Computed values

With MACE-MPA-0 (machine-learned potential), we obtain for BaLaTe2 (space group R-3m) a G_Hill of 22.90 GPa, an isotropic Young's modulus in the Voigt–Reuss–Hill (VRH) scheme of 58.13 GPa, an elastic modulus C11 of 71.51 GPa, an elastic modulus C12 of 21.72 GPa, an elastic modulus C13 of 33.59 GPa and an elastic modulus C33 of 57.45 GPa.
Calculations on Ba2BiO6 (space group Fm-3m) with PBEsol yield a G_Hill of 6.95 GPa, an isotropic Young's modulus in the Voigt–Reuss–Hill (VRH) scheme of 19.96 GPa, an elastic modulus C11 of 66.37 GPa, an elastic modulus C12 of 45.32 GPa, an elastic modulus C44 of 5.23 GPa and a Poisson's ratio ν_H in the Hill approximation of 0.436.
Calculations on CuBSSe (space group Cc) with SevenNet-l3i5 (machine-learned potential) yield a G_Hill of 39.23 GPa, an isotropic Young's modulus in the Voigt–Reuss–Hill (VRH) scheme of 102.9 GPa, a Poisson's ratio ν_H in the Hill approximation of 0.312, a polycrystalline P-wave velocity of 5.405 km s⁻¹, a transverse sound velocity v_t of the polycrystalline aggregate of 2.826 km s⁻¹ and a Debye temperature from elastic constants of 376.2 K.
Calculations on Ag2ZnGeTe4 (space group I-4) with PET-OMat-S (machine-learned potential) yield a G_Hill of 15.24 GPa, an isotropic Young's modulus in the Voigt–Reuss–Hill (VRH) scheme of 40.55 GPa, an elastic modulus C11 of 54.16 GPa, an elastic modulus C12 of 34.80 GPa, an elastic modulus C13 of 33.31 GPa and an elastic modulus C33 of 49.17 GPa.
With PBEsol, we obtain for CsVF3 (space group Pm-3m) a G_Hill of 39.88 GPa, an isotropic Young's modulus in the Voigt–Reuss–Hill (VRH) scheme of 102.0 GPa, a maximum spin magnetic moment on a single atom of 2.526 μ_B, a Poisson's ratio ν_H in the Hill approximation of 0.279, a polycrystalline P-wave velocity of 4.965 km s⁻¹ and a transverse sound velocity v_t of the polycrystalline aggregate of 2.749 km s⁻¹.
Calculations on Ga7P3Bi3Sb (space group R3m) with SevenNet-l3i5 (machine-learned potential) yield a G_Hill of 19.27 GPa, an isotropic Young's modulus in the Voigt–Reuss–Hill (VRH) scheme of 51.11 GPa, an elastic modulus C11 of 71.77 GPa, an elastic modulus C12 of 35.58 GPa, an elastic modulus C13 of 34.82 GPa and an elastic modulus C33 of 88.86 GPa.
Calculations on wolframite-type ScNbO4 (space group P2/c) with PET-OMAD-S (machine-learned potential) yield a G_Hill of 60.74 GPa, an isotropic Young's modulus in the Voigt–Reuss–Hill (VRH) scheme of 162.4 GPa, a Poisson's ratio ν_H in the Hill approximation of 0.337, a polycrystalline P-wave velocity of 7.130 km s⁻¹, a transverse sound velocity v_t of the polycrystalline aggregate of 3.538 km s⁻¹ and a Debye temperature from elastic constants of 523.5 K.
With PBEsol, we obtain for wakefieldite (YVO4) a G_Hill of 50.71 GPa, an isotropic Young's modulus in the Voigt–Reuss–Hill (VRH) scheme of 135.6 GPa, an elastic modulus C11 of 248.2 GPa, an elastic modulus C12 of 50.75 GPa and an elastic modulus C13 of 87.23 GPa. When it is measured, the Young's modulus is 133 GPa, the C11 is 244.5 GPa (zircon, 300 K, ultrasonic), the C12 is 48.9 GPa and the C13 is 81.2 GPa.
With MACE-MPA-0 (machine-learned potential), we obtain for MnCo5Ni2 (space group I4/mmm) a G_Hill of 101.4 GPa, an isotropic Young's modulus in the Voigt–Reuss–Hill (VRH) scheme of 257.6 GPa, an elastic modulus C11 of 356.4 GPa, an elastic modulus C12 of 76.55 GPa, an elastic modulus C13 of 140.8 GPa and an elastic modulus C33 of 252.7 GPa.
With PBEsol, we obtain for LiC2Se2 (space group C2/m) a G_Hill of 4.85 GPa, an isotropic Young's modulus in the Voigt–Reuss–Hill (VRH) scheme of 13.27 GPa, a Poisson's ratio ν_H in the Hill approximation of 0.367, a polycrystalline P-wave velocity of 2.738 km s⁻¹, a transverse sound velocity v_t of the polycrystalline aggregate of 1.254 km s⁻¹ and a Debye temperature from elastic constants of 154.2 K.
Calculations on Hg3ZnS2Te2 (space group Pmm2) with Stillinger-Weber (force field) yield a G_Hill of 18.06 GPa, an isotropic Young's modulus in the Voigt–Reuss–Hill (VRH) scheme of 49.05 GPa, a Poisson's ratio ν_H in the Hill approximation of 0.358, a polycrystalline P-wave velocity of 3.324 km s⁻¹, a transverse sound velocity v_t of the polycrystalline aggregate of 1.562 km s⁻¹ and a Debye temperature from elastic constants of 173.1 K.
With PBEsol, we obtain for Ba2Cu2HfS5 (space group C2/m) a G_Hill of 34.67 GPa, an isotropic Young's modulus in the Voigt–Reuss–Hill (VRH) scheme of 87.82 GPa, a Poisson's ratio ν_H in the Hill approximation of 0.266, a polycrystalline P-wave velocity of 4.336 km s⁻¹, a transverse sound velocity v_t of the polycrystalline aggregate of 2.447 km s⁻¹ and a Debye temperature from elastic constants of 292.6 K.
Calculations on CdLuNO (space group Pmma) with SevenNet-l3i5 (machine-learned potential) yield a G_Hill of 36.43 GPa, an isotropic Young's modulus in the Voigt–Reuss–Hill (VRH) scheme of 98.39 GPa, a Poisson's ratio ν_H in the Hill approximation of 0.350, a polycrystalline P-wave velocity of 4.335 km s⁻¹, a transverse sound velocity v_t of the polycrystalline aggregate of 2.080 km s⁻¹ and a Debye temperature from elastic constants of 278.4 K.
Calculations on HgZn3S3Te (space group P3m1) with PBEsol yield a G_Hill of 23.47 GPa, an isotropic Young's modulus in the Voigt–Reuss–Hill (VRH) scheme of 62.63 GPa, an elastic modulus C11 of 92.10 GPa, an elastic modulus C12 of 48.40 GPa, an elastic modulus C13 of 41.66 GPa and an elastic modulus C33 of 121.7 GPa.
With MACE-MPA-0 (machine-learned potential), we obtain for Mg4BeSe2Te3 (space group Imm2) a G_Hill of 18.21 GPa, an isotropic Young's modulus in the Voigt–Reuss–Hill (VRH) scheme of 48.56 GPa, a Poisson's ratio ν_H in the Hill approximation of 0.334, a polycrystalline P-wave velocity of 4.425 km s⁻¹, a transverse sound velocity v_t of the polycrystalline aggregate of 2.212 km s⁻¹ and a Debye temperature from elastic constants of 240.8 K.
Calculations on MgTe (space group R3m) with PBEsol yield a G_Hill of 11.37 GPa, an isotropic Young's modulus in the Voigt–Reuss–Hill (VRH) scheme of 30.90 GPa, a total energy per atom referenced to the zinc-blende (B3) structure of -0.73 meV/atom, a Poisson's ratio ν_H in the Hill approximation of 0.359 and a polycrystalline P-wave velocity of 3.699 km s⁻¹.